DFT results

crystal	space group	case	method	remark	result	observed
reaction Rh(cod)(Cp)* → Rh(cyclo[CCHCHCHCH])(cod)* + H* on Rh(111) precovered with 5.1 H per nm²	-	1.57 nm² cell, cod: 1,5-cyclooctadiene	harmonic transition-state theory on rev-vdW-DF2	this method missed its lab check on clean surfaces' barriers; the barrier may be too high, as the path starts above the reactants' lowest state; any barrier to entering the layer is left out; may be too fast, as any rise to the separated fragments isn't counted	log10 of the probability of reaction per impinging gas molecule at 300 °C, provided the layer does not block it 0.0	-
Σ5 (310)[001] symmetric tilt grain boundary in bcc Mo	-	stretched perpendicular to the GB plane at 0 K, in-plane lattice parameters fixed, bicrystal of 26 sites, 3.2 Å minimum width, GBs 13 Å apart, energy cutoff of 450 eV, strain measured from the undoped bicrystal length, tension taken as positive	RPBE	not fully relaxed	normal stress at 14.25% elongation 18.4 GPa; normal stress at 15% elongation 18.4 GPa	-
gas-phase dissociative electron attachment e⁻ + SiH(NsBu2) → SiH⁻ + NsBu2	-	-	r²SCAN-D4//ωB97X-D3(BJ)	not checked against measurements	thermochemical reaction threshold ΔE(0 K) 2.28 eV	-
an intermediate of the gas-phase ligand exchange ScCp3 + Al(CH3)3 → Sc(CH3)Cp2 + Al(CH3)2Cp	-	singlet, with both the old and the new bonds	ωB97X-D3(BJ)	-	d(Sc–C) for the bond broken by the reaction 2.50 angstrom; Mayer bond order for the scandium–carbon bond that undergoes cleavage in the reaction 0.58; d(Al–C) for the bond broken by the reaction 2.06 angstrom; Mayer bond order for the aluminum–carbon bond that undergoes cleavage in the reaction 0.70; Sc-C bond distance (bond that forms during the reaction) 2.48 angstrom; Mayer bond order (MBO) of the Sc–C bond created during the reaction 0.48	-
corundum (Al$_{2}$O$_{3}$)	-	N interstitial defect (N$_{i}$), charge +2, spin 1/2, about C1 symmetry, nucleus: O with 4 Al at 1.87 to 1.93 Å, 2.28 Å from the atom with the most spin	HSE06	a lower, rearranged state exists	smallest-magnitude principal value of the ¹⁷O hyperfine tensor -4.41 MHz; principal component of A(¹⁷O) with the second-largest magnitude -4.67 MHz; principal component of A(¹⁷O) with the largest absolute value -23.4 MHz; core correction A$_{1c}$ to the ¹⁷O Fermi-contact hyperfine coupling 4.66 MHz	-
clean (0001)-oriented surface of La$_{2}$O$_{3}$ in the hexagonal phase	-	reaction La(acac)3* + 3 H* (on O) → La vacancy holding 3 H + La(acac)3(g) at a top La atom (originally bonded to 6 O), lateral cell area of 1.20 nm²	HSE06-D3(BJ)//r²SCAN+rVV10	not checked against measurements; a state may be metastable; crowded by its periodic images	desorption energy of the etching product 5.01 eV	-
CH$_{3}$O* → HCHO* + H* on the Mo/Si-terminated (110) surface of tetragonal MoSi$_{2}$	-	-	RPBE//rev-vdW-DF2	-	activation energy from the adsorbed reactant 1.18 eV	-
Pca2_1 HfO$_{2}$ with 12.5 cat.% Al clustered on adjacent cation sites and compensating V_O on 3.12% of O sites	-	Hf$_{28}$Al$_{4}$O$_{62}$ cell at its equilibrium lattice parameters	r²SCAN+rVV10	not checked against measurements	average high-frequency dielectric constant ε$_{∞}$ 4.51	-
Cl atom loss from gaseous SnCl$_{2}$(NH$_{2}$)$_{2}$ to form SnCl(NH$_{2}$)$_{2}$	-	-	PBE0-D3(BJ)//ωB97X-D3(BJ)	not checked against measurements	energy required to break the bond at T = 0 K 3.70 eV	-
w-CoO(0001) with a bridging OH density of 5.7 × 10¹⁴ cm⁻² (Co native oxide model)	-	reaction O-H* + HfCl4 → O-HfCl3* + HCl at a full inhibitor layer of acetic acid (bound by AcOH + OH* → C2H3O2* + H2O; 5.7 per nm²), less one molecule per cell,, lateral cell area: 1.40 nm²	optB88-vdW//r²SCAN+rVV10	not checked against measurements; from a constrained structure, not a true saddle; the products lie above the transition state; this method nearly closes the oxide's gap	E$_{TS}$ relative to the separated reactants -1.25 eV; ΔE$_{TS}$ = E$_{TS}$(with inhibitor) − E$_{TS}$(without inhibitor), best site on each surface 1.02 eV	-
H$_{2}$/NiAl(110) with mixed Al/Ni termination	-	-	optB88-vdW//rev-vdW-DF2	the same calculation in rev-vdW-DF2 missed its lab check on binding energies	free energy of adsorption with harmonic vibrational contributions at 200 °C and 10 Pa 0.65 eV; free energy of adsorption with harmonic vibrational contributions at 300 °C and 10 Pa 0.78 eV; free energy of adsorption with harmonic vibrational contributions at 400 °C and 10 Pa 0.91 eV	-
Si-I	-	substitutional F impurity (F$_{Si}$), q = 0, S = 1/2, F displaced from the lattice site, akin to an interstitial–vacancy complex	PBEsol (partly with r²SCAN force constants) + T-matrix and Boltzmann transport	the same calculation in r2SCAN missed its lab check; leaves out scattering by the defect's spin or reorientation; rough, as it's largely extrapolated to long waves; rough, as its spin state depends on the k-points; rough, as an atom is too loosely held to be harmonic	phonon heat conductivity for 1 × 10²¹ defects per cubic centimeter at 300 K 11.3 W/m·K	-
gas-phase dissociation AlMe2(OCH2CF3)⁻ → AlMe(OCH2CF3)⁻ + CH3	-	-	ωB97M-V//ωB97X-D3(BJ)	not checked against measurements	ΔE of dissociation at 0 K 2.23 eV	-
Zr$_{9}$Ni$_{11}$	I4/m	-	r²SCAN	-	length of lattice vector a 9.934 angstrom; lattice constant c 6.431 angstrom	a = 9.881, c = 6.613 Å (polycrystal, powder XRD)
amorphous InGaZnO4 (cooled at 270 K/ps)	-	Zn atom (bonded to 6 O; to 4 O without the defect; 3.46 Å from the defect) at an O vacancy (charge +2; the missing O was bonded to 1 In, 1 Ga and 2 Zn; nearest metals Ga at 2.2 Å, In at 2.4 Å, Zn at 2.7 Å, Zn at 2.9 Å and Ga at 3.3 Å)	LAK on r²SCAN geometries	such values missed their lab check; a learned potential made the glass	⁶⁷Zn quadrupolar coupling constant C_Q -19.5 MHz	-
bare MgO(100)	-	surface Mg atom (bonded to H and 5 O; level with the adsorbate-free surface's top heavy atom; one of 2 alike) beside intact adsorbed SiH3(NiPr2), coverage 0.71 per nm²	HSE06 ΔSCF on r²SCAN+rVV10 geometries	its lab check passed, but had no case like this	ΔBE(Mg 2p3/2) vs. the substrate peak 0.48 eV	-